Computed values

## monoclinic Hg3PbTeSe3 (No. 8)
PET-OMat-S+D3(BJ) (machine-learned potential) results
Voigt–Reuss–Hill shear modulus: 9.06 GPa
Hill-averaged Young's modulus: 24.79 GPa
Poisson's ratio from the Hill-averaged bulk and shear moduli: 0.368
v_L (polycrystal): 2.323 km/s
transverse acoustic velocity v_T in polycrystalline form: 1.063 km/s
elastic Debye temperature θ_D: 114.3 K

## rhombohedral Al2Ga3In2N7 (No. 160)
PET-OMat-S (machine-learned potential) results
remark: without LO-TO splitting
ω_max(Γ): 748 1/cm

## CaPd6Bi (Cmmm), P4/mmm order
r²SCAN results
unit-cell parameter a: 5.811 Å
b-axis length: 5.811 Å
lattice constant c: 8.113 Å
calculated density: 10.76 g/cm^3
⟨d_NN⟩: 2.870 Å

## hexagonal Bi2FeNb6 (No. 189)
r²SCAN results
remark: doubtful: the cells may differ in a second way, such as a distortion that only some of them made, so their differences needn't come from the stated change
min. Nb–1NN distance: 2.486 Å

## trigonal PdCs2TeO6 (No. 164)
revTPSS results
average volume per atom: 19.6 Å³ per atom

## triclinic C10H12O8 (No. 2), at 3 GPa
BLYP+D3 results
electron effective mass m*: 4.18 m0

## orthorhombic Fe3Sr2O5 (No. 65), ferromagnetic (001) sheets with alternating magnetization
r²SCAN results
net spin moment: 0.00 Bohr magnetons per atom

## orthorhombic HgCuAgGeSe4 (No. 40)
GGA-PBEsol results
mean density of states in a window of roughly ±0.4 eV centred on E_F: 0.394 states/eV per atom

## tetragonal Sn4AlAg3La2 (No. 115)
GGA-PBEsol results
ΔH_f: -0.45 eV/atom

## rhombohedral IrLa2Ba (No. 166), biaxial ε_∥ = -1%, (0001) plane
AM05 results
mean density of states in a window of roughly ±0.2 eV centred on E_F: 0.915 states/eV per atom
average Fermi velocity: 2.939 10⁵ m/s

## CsSnBr3 (P4/mbm), +3% biaxial strain in the (001) plane, other dimensions held
M06-2X results
calculated minimum direct band gap: 3.493 eV

## rock salt cadmium sulphide (No. 225), at 7.5 GPa
HSE results
calculated energy band gap: 1.24 eV
expt.: CdS (wurtzite, P63mc) at ambient pressure: band gap = 2.5 eV (bulk)

## tetragonal Al4NiCoRh2 (No. 99)
r²SCAN results
mean density of states in a window of roughly ±0.2 eV centred on E_F: 0.291 states/eV per atom
spin polarization near the Fermi level: 21.55 %
maximum spin magnetic moment on a single atom: 0.869 μ_B

## tetragonal AlZnCo2Rh2Ti2 (No. 115), ordered, space group P-4m2, 67% unlike pairs
GGA-PBEsol results
calculated energy band gap: 0.00 eV

## Sn8TeS7 (Cm)
r²SCAN+rVV10 results
unit-cell parameter a: 9.143 Å
b-axis length: 8.029 Å
lattice constant c: 11.29 Å
calculated density: 5.214 g/cm^3
⟨d_NN⟩: 2.649 Å
conventional unit cell angle β: 90.14 °

## hexagonal magnesium sulfide (No. 186), input structure in space group P63mc
PET-OMAD-S (machine-learned potential) results
average volume per atom: 22.5 Å³ per atom
expt.: MgS (Fm-3m): volume = 17.61 Å³/atom (diffraction)